Computed values

formula & symmetry & system & functional & remark & result & experiment \\
\hline
Zr3GeO8 & I-42m & -1% uniaxial strain along [100] & rigid-ion Morse (force field) & - & volume 11.3 Å³/atom & unstrained Zr3GeO8 (I-42m): volume 10.91 Å³/atom (diffraction) \\
Nb3Ti2Si3 & P63/mcm & - & DFT (LDA) & - & density of states within about 0.4 eV of the Fermi level 0.895 states/eV per atom & - \\
fcc Ir & Fm-3m & - & DFT (PBEsol) & - & elastic constant C44 284.5 GPa; Poisson's ratio (Hill average) 0.240; longitudinal speed of sound in a polycrystal 5.604 km/s; transverse speed of sound in a polycrystal 3.276 km/s; elastic Debye temperature 448.5 K & C44 262 GPa (fcc), Poisson's ratio 0.262 (A1 (fcc)), longitudinal speed of sound 5380 m/s, or 5.38 km/s (fcc, 293 K), transverse speed of sound 3.05 km/s (fcc), Debye temperature 420 K (calorimetric, limit T to 0 K) \\
ordered WS$_{1.5}$Se$_{0.5}$ & P3m1 & +2% axial strain in the [11-20] direction & DFT (LDA) & - & volume 17.9 Å³/atom & - \\
tetragonal YLuAl2O6 & I-42m, #121 & at 5 GPa & DFT (r2SCAN) & - & lowest optical phonon at the zone centre (negative if imaginary) -186.4 cm⁻¹ & - \\
SiSn & Fm-3m & - & revTPSS & - & density of states within about 0.2 eV of the Fermi level 0.536 states/eV per atom & - \\
CuCrHfSe$_{4}$ & P2/m & -1% axial strain in the [001] direction & hybrid DFT (HSE06) & doubtful: the step to a band edge, which was taken from another method's bands, may not hold here & calculated band gap 0.70 eV & - \\
silver nitrate & R3m & - & DFT (r2SCAN) & - & hole mass (harmonic mean over directions) 2.145 m_e & - \\